Calculated properties

At the r²SCAN-L level, monoclinic CuF₂ shows a volume per atom of 12 Å3/atom. When it is measured, the volume is 11.45 Å³/atom (diffraction). At the B3LYP level, UB2 (P6/mmm) shows a volume per atom of 12 Å3/atom. Experiment gives it a volume of 11.28 Å³/atom (diffraction). At the OFR2 level, weissbergite (TlSbS2) (P-1) shows a volume per atom of 27 Å3/atom. Experimentally, TlSbS2 (P-1) has a volume of 26.66 Å³/atom (diffraction). At the vdW-DF2 level, EuF₃ (Pnma) shows a volume per atom of 14 Å3/atom. When it is measured, the volume is 12.74 Å³/atom (diffraction). According to rev-vdW-DF2, Pb₄B₂O₁₀S (P2₁/c) has a volume per atom of 15 Å3/atom. Measurements on it find a volume of 14.55 Å³/atom (294 K, diffraction). At the MACE-MPA-0 (a learned potential that was trained on PBE), at its own relaxed structure and not DFT's level, Na3AlF6 (P21/c) shows a volume per atom of 12 Å3/atom. Measurements on it find a volume of 11.74 Å³/atom (diffraction). At the PBEsol, at 300 K with vibrations, on the crystal relaxed again in that level, AlB2-type TaB2 (P6/mmm) shows a volume per atom of 9 Å3/atom. Experiment gives it a volume of 8.93 Å³/atom (diffraction). According to r²SCAN, Cr₂SiO₄ (Fddd) has a volume per atom of 11 Å3/atom. In the lab, it shows a volume of 10.89 Å³/atom (diffraction). According to r²SCAN0, antifluorite Na₂S has a volume per atom of 23 Å3/atom. In the lab, Na2S (Fm-3m) shows a volume of 23.39 Å³/atom (diffraction). According to vdW-DF-cx, SrIn2O4 (Pnma) has a volume per atom of 13 Å3/atom. Experiment gives SrIn2O4 (Pnma) a volume of 13.10 Å³/atom (diffraction). At the RPBE level, AlNb₄C₃ MAX phase shows a volume per atom of 13 Å3/atom. According to revPBE, defect chalcopyrite In₂HgTe₄ has a volume per atom of 39 Å3/atom. Experimentally, it has a volume of 33.81 Å³/atom (diffraction).